Calculated properties

Fe2Co3Pd3 in R-3m was studied in SevenNet-0 (machine-learned potential), where its atomic volume equals 13.0 A^3/atom.

ordered W$_{0.5}$Mo$_{0.5}$O$_{3}$ in P4cc (biaxially strained by -2% in the (110) plane) was studied in PET-OMat-S (machine-learned potential), where its atomic volume equals 13.4 A^3/atom.

Within PBEsol, PbZrO3 in Amm2 (+0.8% biaxial strain in the (010) plane) is found to have an atomic volume of 14.6 A^3/atom. Experiment gives unstrained PbZrO3 (Amm2) a volume of 14.36 Å³/atom (diffraction).

BiAgO$_{2}$ in P6$_{3}$/mmc was studied in PBE+D3, where its atomic volume equals 19.1 A^3/atom.